Zr2TiS3Se3 (R3), -1% uniaxial strain along [11-20]
functional: HSE06+D3
average volume per atom: 23.2 Å^3/atom

cubic PtRu (Pm-3m)
functional: HSE
average volume per atom: 14.5 Å^3/atom

orthorhombic PSc2Se (Pmmn)
functional: GGA-PBEsol
average volume per atom: 18.9 Å^3/atom

triclinic C34H30N4S2 (P-1), at 4 GPa
functional: rVV10
remark: doubtful: the cell isn't fully relaxed
average volume per atom: 8.0 Å^3/atom
expt.: C34H30N4S2 (P-1) at ambient pressure: volume 10.35 Å³/atom (293 K, diffraction)

orthorhombic In2Ni5 (Cccm), +1.5% biaxial strain in the (001) plane
functional: HSE
average volume per atom: 13.5 Å^3/atom

tetragonal AlGa2 (I4/mmm)
functional: r²SCAN+SOC
average volume per atom: 17.0 Å^3/atom

monoclinic Ge2Hg2S3Te (Cm)
functional: GGA-PBEsol
average volume per atom: 22.4 Å^3/atom

monoclinic N2OTaY (P2_1/c)
functional: MACE-MPA-0 (machine-learned potential)
average volume per atom: 12.8 Å^3/atom

tetragonal strontium peroxide (I4/mmm)
functional: MACE-MPA-0 (machine-learned potential)
average volume per atom: 14.8 Å^3/atom
expt.: volume 13.76 Å³/atom (diffraction)

Zr5Te4 (I4/m), +0.8% biaxial strain in the (001) plane
functional: r²SCAN
average volume per atom: 25.7 Å^3/atom
expt.: unstrained Zr5Te4 (I4/m): volume 24.74 Å³/atom (293 K, diffraction)

tetragonal MnP2PtY (I-4m2)
functional: GGA-PBEsol
average volume per atom: 14.9 Å^3/atom

C11H20N2O3 (P1)
functional: r²SCAN+D3(BJ)
average volume per atom: 8.1 Å^3/atom
expt.: volume 8.64 Å³/atom (298 K, diffraction)